First-principles data

At the rev-vdW-DF2 level, BiTeCl (P6$_3$mc, No. 186) shows a computed direct band gap of 1.165 eV. Measurements on it find a band gap of 0.7 eV (polar hexagonal layered, optical spectroscopy).

At the M08-HX level, otavite (CdCO3) (R-3c) (at 3 GPa) shows a computed direct band gap of 8.952 eV.

According to r2SCAN+SOC, La$_3$Y$_3$Zn$_3$Mg$_2$Al (Imm2, No. 44) has a cell volume per atom of 26.4 Å3/atom.

At the HSE level, RhGeO$_4$ (Cmmm, No. 65) (uniaxially strained by +2% along [010], zero transverse strain) shows a N(E) within ~0.2 eV of E$_F$ of 0.332 states/eV per atom, a strain energy per atom of 6.858 meV/atom and a uniaxial stress σ (positive in tension) of 10.93 GPa.

At the GGA-PBEsol level, Ni$_6$Zn$_2$N (P4/mmm, No. 123) shows a lowest zone-center optical phonon frequency (negative if imaginary) of 130.2 cm^-1, a basal-plane resistivity due to electron-phonon scattering at 300 K of 42.78 micro-ohm cm, a ρ$_c$ (phonon-limited, 300 K) of 117.3 micro-ohm cm, an electron-phonon interaction constant lambda of 0.514 and an electron mean free path at 300 K of 4.411 nm.

According to GGA-PBEsol, Sb$_2$Te$_3$ (P2$_1$/m, No. 11) has a Hill shear modulus of 11.21 GPa, a Hill-averaged Young's modulus of 29.09 GPa, a polycrystalline Poisson's ratio ν (Hill average) of 0.297, a polycrystalline P-wave velocity of 2.502 km s⁻¹, a speed of sound (shear waves, polycrystal) of 1.344 km s⁻¹ and a θ$_D$ from elastic constants of 138.6 K. Measurements on Sb2Te3 (R-3m) find a shear modulus of 18 GPa (polycrystal, 300 K, resonant ultrasound), a Young's modulus of 45 GPa (polycrystal, 300 K, resonant ultrasound), a longitudinal speed of sound of 2900 m/s (bulk reference value), a transverse speed of sound of 1.75 km/s (polycrystal, 300 K, resonant ultrasound) and a Debye temperature of 160 K.

According to HSE, Hf$_2$MoAu (Fm$\bar{3}$m, No. 225) has a computed E$_{gap}$ of 0.00 eV.

At the DFT-LDA level, trigonal RbK5P2 (P3m1) (+0.75% biaxial strain in the (0001) plane) shows a computed direct band gap of 0.339 eV.

According to PBEsol+SOC, SrCo$_2$Ge$_2$ (I4/mmm, No. 139) has a N(E) within ~0.2 eV of E$_F$ of 0.482 states/eV per atom.

At the r2SCAN+D3(BJ) level, Mo$_2$O$_2$BrCl$_7$ (P1, No. 1) shows a highest Γ-point phonon frequency of the simulation cell of 1004 cm^-1 and a ΔH$_{mix}$ relative to MoOCl$_4$ (I4) and MoOBr$_4$ (I4) of 1.158 meV/atom.

According to r²SCAN, TaAl$_3$ (P4/mmm, No. 123) has a cell volume per atom of 16.4 Å3/atom. In the lab, TaAl3 (I4/mmm) shows a volume of 15.75 Å³/atom (293 K, diffraction).

According to N12-SX, HfFeNiSi2 (I-4m2) has a N(E) within ~0.2 eV of E$_F$ of 0.265 states/eV per atom.